{"formula": "Pb₃CdSe₄", "sg": "No. 139", "case": "I4mm-ordered", "xc": "GGA-PBEsol", "cell volume per atom [A^3/atom]": 27.0}
{"formula": "hexaindium heptasulfide", "sg": "No. 11", "case": "+0.75% equibiaxial strain in (001)", "xc": "GGA-PBEsol", "cell volume per atom [A^3/atom]": 22.7, "measured": "unstrained In6S7 (P21/m): volume 22.86 Å³/atom (diffraction)"}
{"formula": "ordered Ga₀.₇₅Al₀.₂₅Sb", "sg": "No. 8", "xc": "r2SCAN meta-GGA", "cell volume per atom [A^3/atom]": 29.1}
{"formula": "Y₅C", "sg": "No. 166", "case": "+2.4% strain applied along the [11̄00] axis", "xc": "GGA-PBEsol", "cell volume per atom [A^3/atom]": 27.1}
{"formula": "La₄Y₂Ge₃Se₃", "sg": "No. 2", "xc": "r2SCAN meta-GGA", "cell volume per atom [A^3/atom]": 28.5}
{"formula": "Pb₄Cd₂Se₃Te₃", "sg": "No. 8", "case": "under 4.5 GPa pressure", "xc": "r2SCAN meta-GGA", "cell volume per atom [A^3/atom]": 27.6}
{"formula": "C18H14O2Se2", "sg": "P-1", "xc": "rVV10", "cell volume per atom [A^3/atom]": 10.6}
{"formula": "Pt₂NiSi₃", "sg": "No. 160", "xc": "r2SCAN+rVV10", "cell volume per atom [A^3/atom]": 15.2}